PBEsol run on TlBS3 in #14 finished: volume = 20.7 Å³/atom; vs lab value: volume 21.44 Å³/atom (diffraction)
PBE+D3(BJ) run on ordered In0.25Ga0.75Te in #156, Fe-on-Ga substitution (Fe_Ga) (site 1 of 3), 1 out of 12 finished: substitution energy = 1.60 eV
HSE06@PBE run on thortveitite-type In2Ge2O7 in #12, N-on-O substitution (N_O) (site 2 of 3), dopant: N, 14.3% finished: calculated widest gap near the Fermi level = 2.195 eV, calculated gap between filled and empty levels = 2.195 eV, net spin moment of the cell = 1 μB, largest spin moment on one atom = 0.295 μB; vs lab value: undoped In2Ge2O7 (C2/m): band gap 4.43 eV
r2SCAN run on CdS (cadmium sulfide), (11-20) slab, approximately 8 Å thick, with Te on the outermost S sites finished: calculated band gap = 2.24 eV